According to PBE, tetragonal barium iron tantalate (Ba2FeTaO6) in P4/mmm (-3% biaxial strain parallel to (001), zero out-of-plane strain) (remark: not the ground state) has a density of states within about 0.2 eV of the Fermi level of 0.222 states/eV per atom, a spin polarisation near the Fermi level of -51.27 %, a largest spin moment on one atom of 3.198 μB, an energy relative to the unstrained cell of 31.93 meV/atom and a mean in-plane stress, positive in tension of -12.82 GPa.
According to PBEsol, ThRh3 in Pm-3m has a volume of 16.9 Å³ per atom. Measurements on it find a volume of 17.73 Å³/atom (diffraction).
At the PET-OMat-S (machine-learned potential) level, hexagonal ScTiInC in P-6m2 shows a lowest optical phonon at the zone centre (negative if imaginary) of 56.10 cm⁻¹.
At the PBEsol level, tetragonal Al2PAs in P-4m2 shows a shear modulus (Hill average) of 42.32 GPa, a Young's modulus (Hill average) of 107.8 GPa, an elastic constant C11 of 144.4 GPa, an elastic constant C12 of 33.82 GPa and an elastic constant C13 of 60.11 GPa.